Simulation summary

At the HSE06 hybrid DFT level, vacancy-ordered double perovskite Cs2TeBr6 shows a calculated bandgap of 2.82 eV. In the lab, it shows an optical gap of 2.68 eV (powder, UV-visible absorption).

At the GFN1-xTB (tight binding) level, C3Si7 (Cm) ((001) plane strained biaxially by +2.4%, remaining dimensions unchanged) (remark: doubtful: so small a gap may close between the k-points) shows a calculated bandgap of 0.03 eV.

At the DFT (PBEsol) level, the barium yttrium rhenium phosphide BaYRe4P4 (P4/mmm) (at 3 GPa) shows a calculated bandgap of 0.00 eV.

At the DFT (PBEsol) level, BaHfSb2O8 (C2/m) shows a calculated bandgap of 2.34 eV.

According to HISS, the Nb-W-Ta-Mo compound Nb3W6Ta2Mo (Immm) (at 4.5 GPa) has a calculated bandgap of 0.00 eV.

At the HSE06 hybrid DFT level, PbB2S4 (I422) shows a calculated bandgap of 3.36 eV.

At the HSE06 hybrid DFT level, the lead zirconium oxide PbZrO3 (Amm2) (-0.75% strain applied along the [001] axis) shows a calculated bandgap of 3.69 eV.

At the B1WC level, the cesium lead telluride Cs2PbTe2 (Ibam) ((001)-plane biaxial strain: +1.2%) shows a calculated bandgap of 2.28 eV.

At the TM level, the Co-Au-Sn-In compound CoAu2SnIn (P3m1) (spin polarisation off) shows a calculated bandgap of 0.00 eV.

At the HSE06 hybrid DFT level, Cu2SO3 (P21/c) (+1.6% biaxial strain in the (010) plane, other dimensions held) shows a calculated bandgap of 3.43 eV.

At the HSE06 hybrid DFT level, AgNi2VS4 (P-42m) (+2% biaxial strain in the (001) plane) (remark: doubtful) shows a calculated bandgap of 1.23 eV.

According to HSE06 hybrid DFT, the barium scandium oxide Ba3Sc4O9 (R-3) ((0001) plane strained biaxially by -3%, remaining dimensions unchanged) has a calculated bandgap of 5.12 eV.

At the MN12-SX level, the barium gallium oxide Ba3GaO (Pm-3m) shows a calculated bandgap of 0.00 eV.

According to vdW-DF2, BaBiCuS2Se (Cmcm) has a calculated bandgap of 1.29 eV.

According to HSE06 hybrid DFT, Ti2V2C3N (R-3m) has a calculated bandgap of 0.00 eV.

At the DFT (PBEsol) level, the Zr-Ta-Ga compound Zr3TaGa2 (P-3m1) shows a calculated bandgap of 0.00 eV.

According to HISS, the cadmium iodide CdI2 (R-3m) has a calculated bandgap of 3.47 eV. Experimentally, CdI2 (phase not stated) has a band gap of 3.48 eV.

At the HSE06 hybrid DFT level, In2Ga5P6Sb (R3m) ((0001)-plane biaxial strain: +0.75%) shows a calculated bandgap of 0.74 eV.

At the PBEsol+DMFT level, the lanthanum nickel oxide La2NiO4 (I4/mmm) (under +3.6% shear between [100] and [001]) (remark: not the ground state) shows a calculated bandgap of 0.94 eV. As measured, unstrained La2NiO4 (K2NiF4 type, I4/mmm) has a band gap of 4.0 eV.

At the TM level, the hafnium tantalum nitride Hf3Ta5N8 (Amm2) shows a calculated bandgap of 0.00 eV.

At the GW (G₀W₀@HSE06) level, C18H14O2Se2 (P-1) ((010)-plane biaxial strain: +1.5%) shows a calculated bandgap of 2.34 eV.

According to rSCAN, the Mg-Pd-Ni-In compound MgPdNiIn (F-43m) has a calculated bandgap of 0.00 eV.

At the SCAN level, CrFCl2 (Immm) ((001)-plane biaxial strain: +1%) shows a calculated bandgap of 2.01 eV.

According to HSE06 hybrid DFT, Nb3Co4Ge2Si2 (Immm) has a calculated bandgap of 0.00 eV.

According to HLE17, InAl2GaN3As (Pm) has a calculated bandgap of 0.00 eV.

According to r2SCAN meta-GGA, the Ni-Cu-Ag compound NiCuAg (Imma) (at 4.5 GPa) has a calculated bandgap of 0.00 eV.

According to GW (G₀W₀@r²SCAN), KHBr2 (I4/mcm) (under +3% shear between [001] and [100]) has a calculated bandgap of 6.95 eV.

At the sX-LDA level, MgLa2SiSe6 (R-3) shows a calculated bandgap of 0.86 eV.

At the r2SCAN meta-GGA level, the calcium manganese carbide CaMn2C2 (Fddd) (spin polarisation off) shows a calculated bandgap of 0.00 eV.

At the HSE06 hybrid DFT level, TiAg2Al (P4/mmm) shows a calculated bandgap of 0.00 eV.

At the DFT (PBEsol) level, VRh (P4/mmm) (+2.25% shear strain between [110] and [001]) shows a calculated bandgap of 0.00 eV.

According to MS1, Ag4SiGeS6 (Cm) (at 2 GPa) has a calculated bandgap of 1.16 eV.